First-principles data

| Compound | Space group | Case | Theory | Result | measured |
|---|---|---|---|---|---|
| rhombohedral GaIn3As4 | R3m | antimony atom occupying an arsenic lattice site (site 3 of 4), 1 of 16 replaced | DFT (PBE) | lattice constant a 4.322 angstrom; cell parameter along the c axis 42.34 angstrom; average bond length at the dopant site (4 nearest neighbors) 2.736 angstrom; per-atom volume change ΔV/V0 1.343 % | - |
| rhombohedral Ba3SrSi8 | R32 | - | DFT (PBEsol) | lattice constant a 9.367 angstrom; cell parameter along the c axis 11.56 angstrom | - |
| tetragonal MgCd2ZnSe4 | I-4 | aluminum atom occupying a magnesium lattice site, 1 of 4 replaced | DFT (PBE) | lattice constant a 6.057 angstrom; cell parameter along the c axis 12.00 angstrom; average bond length at the dopant site (4 nearest neighbors) 2.466 angstrom; per-atom volume change ΔV/V0 0.421 % | - |
| trigonal CdHgSTe | P3m1 | - | r2SCAN meta-GGA | lattice constant a 4.414 angstrom; cell parameter along the c axis 14.42 angstrom; mass density 6.453 g/cm3; mean distance to the closest neighbouring atom 2.651 angstrom; average bond length from Hg to its 4 closest atoms 2.748 angstrom | - |
| zinc-blende GaP | F-43m | In substituting for Ga, 1 in 16 | DFT (PBE) | lattice constant a 5.532 angstrom; average bond length at the dopant site (4 nearest neighbors) 2.530 angstrom; per-atom volume change ΔV/V0 1.564 % | - |
| Tl2ClI | Amm2 | - | rev-vdW-DF2 | lattice constant a 5.032 angstrom; unit-cell edge length b 4.519 angstrom; cell parameter along the c axis 12.51 angstrom; mass density 6.670 g/cm3; mean distance to the closest neighbouring atom 3.141 angstrom; average spacing between neighboring layers 6.253 angstrom | - |
| monoclinic Si6C3SnGe2 | Cm | - | DFT (PBE) | lattice constant a 6.252 angstrom; unit-cell edge length b 10.83 angstrom; cell parameter along the c axis 6.330 angstrom; mass density 3.844 g/cm3; mean distance to the closest neighbouring atom 2.067 angstrom; β (conventional cell) 109.2 degrees | - |
| ilmenite-type NaNbO3 | - | - | DFT (PBEsol) | lattice constant a 5.331 angstrom; cell parameter along the c axis 15.61 angstrom; mass density 4.252 g/cm3; mean distance to the closest neighbouring atom 1.986 angstrom; average bond length from Na to its 6 closest atoms 2.408 angstrom | a = 5.343, c = 15.649 Å (time-of-flight powder neutron diffraction); NaNbO3 (orthorhombic, Pbcm): density 4.55 g/cm³ |
| IrTe2 | Pa-3 | - | DFT (PBE) | lattice constant a 6.541 angstrom; mass density 10.62 g/cm3; mean distance to the closest neighbouring atom 2.697 angstrom; minimum nearest-neighbour distance 2.697 angstrom | a = 6.432 Å (powder); IrTe2 (P-3m1): density 10.3 g/cm³ (X-ray density) |
| monoclinic InGaAl2P4 | Pm | germanium atom occupying a phosphorus lattice site (next to 1 Al, 2 Ga and 1 In), 25% Ge doping | DFT (PBE) | lattice constant a 7.144 angstrom; unit-cell edge length b 3.952 angstrom; cell parameter along the c axis 6.918 angstrom; average bond length at the dopant site (4 nearest neighbors) 2.519 angstrom; per-atom volume change ΔV/V0 3.411 % | - |
| Ge2Si3 | C2/m | Ga substituting for Si (next to 4 Ge), 1 in 18 | DFT (PBEsol) | lattice constant a 6.771 angstrom; unit-cell edge length b 3.911 angstrom; cell parameter along the c axis 16.08 angstrom; average bond length at the dopant site (4 nearest neighbors) 2.420 angstrom; per-atom volume change ΔV/V0 0.384 % | - |
| rock-salt HfN | Fm-3m | C substituting for N, 1 in 16 | DFT (PBEsol) | lattice constant a 4.504 angstrom; average bond length at the dopant site (6 nearest neighbors) 2.237 angstrom; per-atom volume change ΔV/V0 0.484 % | - |
| SnSi2C3 | Cm | Ga substituting for Si (site 1 of 4), 1 in 8 | DFT (PBE) | lattice constant a 17.15 angstrom; unit-cell edge length b 3.269 angstrom; cell parameter along the c axis 5.677 angstrom; average bond length at the dopant site (4 nearest neighbors) 2.064 angstrom; per-atom volume change ΔV/V0 1.419 % | - |
| cubic perovskite RbCdF3 | - | - | r2SCAN meta-GGA | lattice constant a 4.428 angstrom | a = 4.398 Å (cubic perovskite, x-ray diffraction) |
| monoclinic Fe3Co2Ni | P2/m | - | DFT (PBE) | lattice constant a 3.928 angstrom; unit-cell edge length b 3.001 angstrom; cell parameter along the c axis 6.195 angstrom; mass density 8.245 g/cm3; mean distance to the closest neighbouring atom 2.460 angstrom; average bond length from Ni to its 14 closest atoms 2.631 angstrom | - |
| orthorhombic MgZnO2 | Pmn21 | silver atom occupying a zinc lattice site, 1 of 8 replaced | DFT (PBEsol) | lattice constant a 3.257 angstrom; unit-cell edge length b 5.530 angstrom; cell parameter along the c axis 5.587 angstrom; average bond length at the dopant site (4 nearest neighbors) 2.202 angstrom; per-atom volume change ΔV/V0 1.873 % | - |
| MoWS4 | P-6m2 | - | PBE+D3(BJ) | lattice constant a 3.151 angstrom; cell parameter along the c axis 12.10 angstrom | - |
| YBi2O4Br | P4/mmm | - | DFT (PBEsol) | lattice constant a 3.863 angstrom; cell parameter along the c axis 9.098 angstrom | a = 3.868, c = 9.144 Å (diffraction) |
| rock-salt TiC | Fm-3m | - | DFT (PBE) | lattice constant a 4.332 angstrom; mass density 4.892 g/cm3; mean distance to the closest neighbouring atom 2.166 angstrom; minimum nearest-neighbour distance 2.166 angstrom | a = 4.32 Å, density 4.93 g/cm³ (face-centred cubic, 298 K) |
| trigonal Ti2HfCN2 | P3m1 | niobium atom occupying a hafnium lattice site, 1 of 4 replaced | r2SCAN meta-GGA | lattice constant a 3.094 angstrom; cell parameter along the c axis 7.529 angstrom; average bond length at the dopant site (6 nearest neighbors) 2.228 angstrom; per-atom volume change ΔV/V0 -0.781 % | - |
| monoclinic GaInAlN3 | C2/m | - | DFT (PBEsol) | lattice constant a 15.93 angstrom; unit-cell edge length b 3.046 angstrom; cell parameter along the c axis 5.301 angstrom; mass density 6.939 g/cm3; mean distance to the closest neighbouring atom 2.106 angstrom; β (conventional cell) 109.4 degrees | - |
| rhombohedral Pb2SSe | R-3m | phosphorus atom occupying a sulfur lattice site, 25% P doping | r2SCAN meta-GGA | lattice constant a 4.271 angstrom; cell parameter along the c axis 20.98 angstrom; average bond length at the dopant site (6 nearest neighbors) 2.943 angstrom; per-atom volume change ΔV/V0 -1.499 % | - |
| K6MnO4 | P63mc | - | DFT (PBEsol) | lattice constant a 8.488 angstrom; cell parameter along the c axis 6.530 angstrom | - |
| moncheite (PtTe2) | - | bromine atom occupying a tellurium lattice site, 1 of 18 replaced | DFT (PBEsol) | lattice constant a 4.036 angstrom; cell parameter along the c axis 5.172 angstrom; average bond length at the dopant site (3 nearest neighbors) 2.798 angstrom; per-atom volume change ΔV/V0 0.143 % | - |
| rhombohedral Pb4S3Se | R-3m | gold atom occupying a lead lattice site (next to 6 S), 6.25% Au doping | DFT (PBEsol) | lattice constant a 4.168 angstrom; cell parameter along the c axis 41.11 angstrom; average bond length at the dopant site (6 nearest neighbors) 2.849 angstrom; per-atom volume change ΔV/V0 -1.596 % | - |
| orthorhombic CoNi3Si8 | Cmmm | - | DFT (PBEsol) | lattice constant a 7.585 angstrom; unit-cell edge length b 10.72 angstrom; cell parameter along the c axis 3.798 angstrom | - |
| tetragonal Mo5Ge3 | I4/mcm | - | DFT (PBE) | lattice constant a 9.892 angstrom; cell parameter along the c axis 4.994 angstrom | a = 9.837, c = 4.973 Å (W5Si3 type) |
| orthorhombic Fe2CoNi | Pmmm | platinum atom occupying a cobalt lattice site, 25% Pt doping | DFT (PBE) | lattice constant a 2.553 angstrom; unit-cell edge length b 3.573 angstrom; cell parameter along the c axis 5.125 angstrom; average bond length at the dopant site (12 nearest neighbors) 2.586 angstrom; per-atom volume change ΔV/V0 3.207 % | - |
| orthorhombic YSb | Immm | - | DFT (PBEsol) | lattice constant a 4.326 angstrom; unit-cell edge length b 4.328 angstrom; cell parameter along the c axis 6.118 angstrom; mass density 6.108 g/cm3; mean distance to the closest neighbouring atom 3.059 angstrom; average bond length from Sb to its 6 closest atoms 3.059 angstrom | YSb (Fm-3m): density 5.97 g/cm³ (298 K) |
| Li7BiO6 | R3 | F substituting for O (5-fold site), 1 in 12 | DFT (PBEsol) | lattice constant a 5.640 angstrom; cell parameter along the c axis 15.53 angstrom; average bond length at the dopant site (5 nearest neighbors) 2.084 angstrom; per-atom volume change ΔV/V0 3.662 % | - |
| orthorhombic In3GaSbAs3 | Pmm2 | tellurium atom occupying an arsenic lattice site (site 2 of 3), +1% equibiaxial strain parallel to (001), a {001} plane of the underlying tetragonal lattice, Te doping level 16.7% | DFT (PBEsol) | lattice constant a 4.340 angstrom; unit-cell edge length b 4.367 angstrom; cell parameter along the c axis 12.39 angstrom; average bond length at the dopant site (4 nearest neighbors) 2.812 angstrom; per-atom volume change ΔV/V0 2.976 % | - |
| HfTi2N3 | Immm | C substituting for N (site 1 of 2), 16.7% C | DFT (PBE) | lattice constant a 3.096 angstrom; unit-cell edge length b 4.405 angstrom; cell parameter along the c axis 9.237 angstrom; average bond length at the dopant site (6 nearest neighbors) 2.167 angstrom; per-atom volume change ΔV/V0 0.968 % | - |